Calculated properties

| formula | symmetry | method | result | experiment |
|---|---|---|---|---|
| monoclinic Co3Mn | #10 | DFT-PBE | mean density of states in a window of roughly ±0.2 eV centred on E_F 1.169 states/eV per atom; average band velocity magnitude at E_F 2.473 10⁵ m/s; spin polarisation in the vicinity of the Fermi level -46.23 %; largest single-site spin moment (m_max) 2.808 Bohr magnetons | Co0.75Mn0.25 (alloy, Fm-3m): ordered moment 0.6 μB (for Co, average moment) |
| monoclinic MoTi2Hf3N6 | #6 | optB88-vdW | mean density of states in a window of roughly ±0.4 eV centred on E_F 0.384 states/eV per atom | - |